Computed values

Compound; Symmetry; Case; Method; Remark; Result; observed
GdAs31Te16Se32; Cm; pH: 7; a Pourbaix diagram (r²SCAN+rVV10, with tabulated energies of ions and oxides); -; "thermodynamic driving force for aqueous decomposition at pH 7 and a potential of 1.23 V 3.92 eV atom⁻¹; mole fraction of constituent elements other than O and H leached or evolved as gas at 1.23 V, pH 7 98 %; Pilling–Bedworth ratio for the O-containing solids formed at pH 7 and 1.23 V 0.0"; -
NdZrSb; I4/mmm; -; DFT-r2SCAN; 4f moments left out; "highest magnetic moment on any atom 0.14 Bohr magnetons; μ_0M_s 0.06 T; magnitude of the spin polarization at the Fermi level 22 %; energy of the lowest non-ferromagnetic order relative to the ferromagnetic state 12 meV per magnetic atom"; -
NaSr6O6(O2); Cm; -; DFT-r2SCAN; the magnetic order is undecided; net spin moment 0.07 μB/atom; -
Mg4CdTe5; I-4; -; r²SCAN+rVV10; -; theoretical E_g 2.66 eV; -
CaGdGaHfO6; Pc; -; DFT-r2SCAN; -; ΔE_f -3.27 eV atom⁻¹; -
KCu3Co4Mn2O12; P321; -; r²SCAN+U; -; "modulus of elasticity in shear 44 GPa; Young's modulus 113 GPa"; -
CeZr2N4; Cmcm; (1 3 0) slab; DFT-r2SCAN; -; surface energy γ 1.31 J/m^2; -
Y7ScO12; C2/c; (1 1 -1) slab; DFT-r2SCAN; -; valence band maximum below the vacuum level 5.73 eV; -
LuVO4; Cmcm; -; DFT-HSE06; -; theoretical E_g 4.86 eV; LuVO4 (I41/amd): band gap 3.76 eV (optical absorption)
Ti4AgGa7Al4; P-42m; -; DFT-r2SCAN; -; V/N 15.7 Å³/atom; -
Rb3Mg3CH3Br8; Ama2; -; r²SCAN+rVV10; -; "self-trapping energy E_ST of a hole 1.26 eV; separation between the STH level and the top of the valence band 2.88 eV"; -
Ni2Si3P3; R-3; -; DFT-r2SCAN; -; net spin moment 0.00 μB/atom; -
Ni3GaSi5; Imm2; -; DFT-PBEsol; -; "crystal density 5.42 g cm⁻³; energy relative to competing phases -7 meV atom⁻¹; N(E_F) 0.22 per eV per atom"; -
Gd2O2(CO3); Pbcn; -; DFT-r2SCAN; -; net spin moment 0.00 μB/atom; -
SrY2Zr6N9; P-31m; -; DFT-r2SCAN; -; "modulus of elasticity in shear 151 GPa; Young's modulus 367 GPa"; -
MgZnSeS; P3m1; Cu on Mg's site; the study of a defect (r²SCAN, against HSE06's band edges, with one trapped carrier's self-interaction removed); -; energy of formation of the defect with the Fermi energy at the gap centre, in the growth limit that favours it 0.26 eV; -
ThPI; R-3m; -; DFT-r2SCAN; -; ΔE_f -1.47 eV atom⁻¹; -
Zr4SiCN4; R3m; -; DFT-r2SCAN; -; "modulus of elasticity in shear 174 GPa; Young's modulus 423 GPa"; -
Ti4TaGe3; I4/mcm; (4 1 1) slab; DFT-r2SCAN; -; workfunction 3.96 eV; -
Ti20V3O48; Cm; -; r²SCAN+U; -; net spin moment 0.00 μB/atom; -
BaIrAl4Si2; P4/mmm; -; DFT-r2SCAN; -; compression modulus 96 GPa; -
GaAlN2; R3m; F replacing N (FN); r²SCAN, against HSE06's band edges; -; "defect donor level below the conduction band edge 1.20 eV; depth of the deepest F level 1.20 eV"; -
Ca15ThSn16O48; R3; -; B3LYP; -; ΔE_f -2.38 eV atom⁻¹; -
AgSnF5; C2/c; In replacing Sn (InSn); the study of a defect (r²SCAN, against HSE06's band edges, with one trapped carrier's self-interaction removed); -; energy of formation of the defect with the Fermi energy at the gap centre, in the growth limit that favours it 0.42 eV; -
YInS3; Pnma; -; DFT-r2SCAN; -; net spin moment 0.00 μB/atom; -
Hf2SbAs; P63/mmc; -; DFT-r2SCAN; -; net spin moment 0.00 μB/atom; -
SrYMgTaO6; P-1; -; r²SCAN+U, scaled to measurement; -; E_em(Mn²⁺) from r²SCAN+U 1.62 eV; -
VMo2B4; Immm; H at an interstitial site (H_{i}); DFT-r2SCAN; -; "H–host binding energy for a single guest atom -1.35 eV; ΔV_rel(H_i) 2.9 Å3; net spin moment change of the simulation cell after inserting one hydrogen atom 0.01 Bohr magnetons"; -
CdZnSeS; Pna21; -; DFT-HSE06; -; "theoretical direct band gap 2.34 eV; theoretical E_g^SOC 2.25 eV"; Cd0.5Zn0.5S0.5Se0.5 (wurtzite, P63mc): band gap 2.45 eV (film, 300 K, optical transmission), band gap 2.43 eV (film, 300 K, optical transmission)
Ba5Mo4SbO8F21; P1; -; DFT-r2SCAN; -; compression modulus 32 GPa; -
Ga7BN8; Cm; (001) surface; the study of adsorption in HSE06 (starting from r²SCAN's structures); on one of two sides that nearly tie; HSE06-calculated hydrogen adsorption energy ΔE_H -0.87 eV; -
Bi2GeS4; R-3m; -; r²SCAN+rVV10; -; "crystal density 6.05 g cm⁻³; energy relative to competing phases 68 meV atom⁻¹; atomisation energy per atom 3.41 eV atom⁻¹"; -